Calculated properties

- ordered InP0.75As0.25 (R3m), As-site Si, 1 of 4 replaced: PBE lattice parameter a 4.228 Å, unit-cell parameter c 41.79 Å, average distance from the impurity site to the 4 nearest atoms 2.588 Å, relative change in mean atomic volume -0.277 %
- rutile MgF2: PBEsol lattice parameter a 4.626 Å, unit-cell parameter c 3.055 Å, density ρ 3.165 g/cm³, mean nearest-neighbour distance 1.984 Å, minimum interatomic distance 1.984 Å; vs measured: a = 4.621 Å (tetragonal), density = 3.18 g/cm³ (Irtran 1)
- A15 Nb3Al (Pm-3n), Nb-site Zr, 4.17% Zr doping: r2SCAN lattice parameter a 5.195 Å, average distance from the impurity site to the 14 nearest atoms 3.055 Å, relative change in mean atomic volume 0.854 %
- Pd3Ni (C2/c): PBEsol lattice parameter a 9.315 Å, unit cell dimension b 5.370 Å, unit-cell parameter c 4.677 Å, density ρ 11.44 g/cm³, mean nearest-neighbour distance 2.624 Å, angle β between the conventional lattice vectors a and c 110.3 deg
- AgAl (P-6m2): PBE lattice parameter a 2.980 Å, unit-cell parameter c 4.404 Å, density ρ 6.613 g/cm³, mean nearest-neighbour distance 2.794 Å, minimum interatomic distance 2.794 Å
- ordered HgS0.5Te0.5 (P-4m2), S-site Br, 12.5% Br doping, -0.5% biaxial strain in the (001) plane: PBE lattice parameter a 4.461 Å, unit-cell parameter c 6.475 Å, average distance from the impurity site to the 4 nearest atoms 3.122 Å, relative change in mean atomic volume 2.017 %
- CoSi (R3), Si-site Bi (site 2 of 2), +1.6% biaxial strain in the (111) plane, 1/16 doping: PBEsol lattice parameter a 6.302 Å, unit-cell parameter c 7.713 Å, average distance from the impurity site to the 13 nearest atoms 2.667 Å, relative change in mean atomic volume 2.685 %
- Sn2GeSeTe2 (P3m1), Sn-site In (6-fold site), 25% In doping: PBE lattice parameter a 4.306 Å, unit-cell parameter c 10.94 Å, average distance from the impurity site to the 6 nearest atoms 3.176 Å, relative change in mean atomic volume -2.065 %
- Hf2SnSiO8 (I-4m2), Sn-site Zr, 1 of 4 replaced: LDA lattice parameter a 6.634 Å, unit-cell parameter c 6.329 Å, average distance from the impurity site to the 4 nearest atoms 1.915 Å, relative change in mean atomic volume 0.196 %
- ZnBi2O6 (Pmn2_1): r2SCAN lattice parameter a 7.862 Å, unit cell dimension b 5.739 Å, unit-cell parameter c 5.324 Å, density ρ 8.009 g/cm³, mean nearest-neighbour distance 2.078 Å, avg. distance from Zn to its 6 NNs 2.137 Å
- HfTaC2 (R-3m): LDA lattice parameter a 3.169 Å, unit-cell parameter c 15.60 Å
- SiC (Cm): r2SCAN lattice parameter a 10.53 Å, unit cell dimension b 3.014 Å, unit-cell parameter c 7.788 Å
- rhombohedral Al4C3 (R-3m): PBEsol lattice parameter a 3.337 Å, unit-cell parameter c 24.98 Å, density ρ 2.976 g/cm³, mean nearest-neighbour distance 1.965 Å, minimum interatomic distance 1.919 Å; vs measured: a = 3.32, c = 24.95 Å (D7_1), density = 2.99 g/cm³ (specific gravity)
- BaAlBO3F2 (P-62c): PBEsol lattice parameter a 4.878 Å, unit-cell parameter c 9.335 Å; vs measured: a = 4.888, c = 9.403 Å (single crystal, 296 K, single-crystal X-ray diffraction)
- TaNb3P4 (Pm): PBE lattice parameter a 6.384 Å, unit cell dimension b 3.337 Å, unit-cell parameter c 6.589 Å
- MgTiTa2O8 (P2), Ta-site Ru (6-fold site), 1 of 4 replaced: PBEsol lattice parameter a 4.618 Å, unit cell dimension b 5.626 Å, unit-cell parameter c 4.995 Å, average distance from the impurity site to the 6 nearest atoms 1.950 Å, relative change in mean atomic volume -1.047 %